{"formula": "MgZn4SeTe4", "sg": "Imm2", "xc": "DFT (PBEsol)", "vt (polycrystal) [km s⁻¹]": 1.977, "ΘD (elastic) [K]": 217.7}
{"formula": "SnSi7", "sg": "P3m1", "case": "-2.4% uniaxial strain along [1-100], other dimensions held", "xc": "DFT (PBEsol)", "density of states within about 0.2 eV of the Fermi energy [states/eV per atom]": 0.111, "E_strained − E_unstrained [meV per atom]": 5.314, "tension-positive uniaxial stress [GPa]": -3.443}
{"formula": "LiBaN", "sg": "P42/mmc", "xc": "PET-MAD-S 1.6 (machine-learned potential)", "bulk modulus K [GPa]": 50}
{"formula": "TaNbW2Mo8", "sg": "P-1", "xc": "r2SCAN meta-GGA", "E_form [eV/atom]": -0.1}
{"formula": "Cu2InAlS2Se2", "sg": "P1", "xc": "DFT (PBEsol)", "softest optical mode frequency at q = 0 (negative if unstable) [cm⁻¹]": 65.38}
{"formula": "SrCuO2", "sg": "Cmcm", "case": "+2.4% shear strain between [010] and [001]", "xc": "PET-OMat-S (machine-learned potential)", "softest optical mode frequency at q = 0 (negative if unstable) [cm⁻¹]": 83.11}
{"formula": "KZrF5", "sg": "Immm", "xc": "DFT-LDA", "remark": "doubtful", "electron effective mass m* [m0]": 2.67}
{"formula": "CaHgSe2", "sg": "R-3m", "xc": "PBEsol+D3(BJ)", "atomic volume [Å³ per atom]": 23}
{"formula": "InAsO4", "sg": "I41/amd", "xc": "PET-OMAD-S (machine-learned potential)", "elastic constant C44 [GPa]": 58.22, "Poisson's ratio (Voigt–Reuss–Hill average)": 0.325, "longitudinal sound speed in the polycrystalline material [km s⁻¹]": 6.064, "vt (polycrystal) [km s⁻¹]": 3.089, "ΘD (elastic) [K]": 445.7}
{"formula": "GeAlSbSe", "sg": "P3m1", "xc": "rVV10", "softest optical mode frequency at q = 0 (negative if unstable) [cm⁻¹]": 53.29}
{"formula": "SnZrCl6", "sg": "R-3", "xc": "DFT (PBEsol)", "E_form [eV/atom]": -1.6}
{"formula": "GeV2C2Sn", "sg": "P3m1", "xc": "DFT-LDA", "calculated bandgap [eV]": 0.0}
{"formula": "CuAu-ordered CuInS2", "sg": "P-4m2", "case": "+1.5% biaxial strain in the (110) plane", "xc": "SevenNet-l3i5+D3(BJ) (machine-learned potential)", "remark": "without LO-TO splitting", "ω_max(Γ) [cm⁻¹]": 298, "measured": "unstrained CuInS2 (I-42d): highest zone-centre phonon 328 cm⁻¹ (infrared spectroscopy)"}
{"formula": "NbGe", "sg": "P213", "xc": "DFT (PBEsol)", "intrinsic resistivity at 300 K [μΩ-cm]": 32}
{"formula": "Hf3CuAl3Si2", "sg": "P-62m", "xc": "TPSS", "E_form [eV/atom]": -0.6}
{"formula": "FePTe", "sg": "P21/c", "xc": "MS0", "calculated minimum direct band gap [eV]": 1.295}